DFT results

formula  symmetry  theory  volume per atom [Å³ per atom]  observed
Sr<sub>2</sub>AgInAsPH<sub>2</sub>  Pmna, #53  r²SCAN  20.1  -
Sc<sub>4</sub>CON<sub>2</sub>  R-3m, #166  r²SCAN  11.7  -
TeSeO<sub>4</sub>  Ima2, #46  HSE  16.2  TeSeO4 (P1): volume = 15.14 Å³/atom (diffraction)
GaGe<sub>6</sub>As  I-42m, #121  HSE  23.2  -
CaPb<sub>2</sub>TeO<sub>6</sub>  R3, #146  HSE  18.3  -
ZrZn<sub>3</sub>  Pm-3m, #221  GGA-PBEsol  16.0  -
SrTe<sub>2</sub>  P6<sub>3</sub>/mmc, #194  HSE06+D3  41.1  -
ScNi  Pm-3m, #221  r2SCAN+rVV10  15.4  volume = 15.94 Å³/atom (diffraction)
OsO<sub>2</sub> (osmium dioxide)  P4<sub>2</sub>/mnm, #136  r²SCAN  10.7  volume = 10.75 Å³/atom (diffraction)
TbBiO3  R3c  HSE  16.6  -
Hf2N  P-3m1  GGA-PBEsol  15.2  -
Ac<sub>4</sub>InTe<sub>3</sub>  Pm-3m, #221  r2SCAN+rVV10  38.0  -
Sr<sub>2</sub>CoTeO<sub>6</sub>  P2<sub>1</sub>/c, #14  r2SCAN+U  12.6  -
HfTaW<sub>3</sub>Re  R3m, #160  r²SCAN  17.5  -
γ-Ti3O5  C2/c  r2SCAN+U  10.9  volume = 10.68 Å³/atom (300 K, diffraction)
Ca4(O2)F6  C2/m  r2SCAN+rVV10  13.1  -
Bi<sub>6</sub>MoO<sub>12</sub>  R-3, #148  r²SCAN  15.4  -
ordered Mg<sub>0.4</sub>Hg<sub>0.2</sub>Zn<sub>0.4</sub>Se  I-4m2, #119  r2SCAN+rVV10  25.1  -
ordered LiIn<sub>0.125</sub>Ga<sub>0.875</sub>Te<sub>2</sub>  P1, #1  r2SCAN+rVV10  30.0  -
PaNiSn  F-43m, #216  r²SCAN  21.9  -
Ge<sub>2</sub>Si<sub>4</sub>As  P-3m1, #164  r2SCAN+D4  21.6  -
Zn<sub>3</sub>InNS<sub>3</sub>  R3m, #160  r2SCAN+rVV10  18.2  -
LaGdCuTiO<sub>6</sub>  P2<sub>1</sub>, #4  HSE  12.1  -
CaAl2SiS6  Cmce  r²SCAN  22.9  -
MgBe<sub>2</sub>O<sub>3</sub>  Cmc2<sub>1</sub>, #36  r²SCAN  8.2  -
Cu<sub>2</sub>ZnSnSe<sub>2</sub>S<sub>2</sub>  Fmm2, #42  HSE  21.8  -
ordered In<sub>0.5</sub>Ga<sub>0.5</sub>Pb  P4/nmm, #129  GGA-PBEsol  26.6  -
Ti<sub>4</sub>V<sub>4</sub>Fe<sub>15</sub>Si<sub>9</sub>  F-43m, #216  r²SCAN  11.5  -
Hf<sub>2</sub>TiO<sub>6</sub>  Pbcn, #60  r²SCAN  11.4  -
RbB<sub>2</sub>PO<sub>6</sub>  Pna2<sub>1</sub>, #33  r²SCAN  13.3  -
RaSiO<sub>3</sub>  P-1, #2  r²SCAN  17.0  -
GaAl3O6  Cm  HSE  9.7  -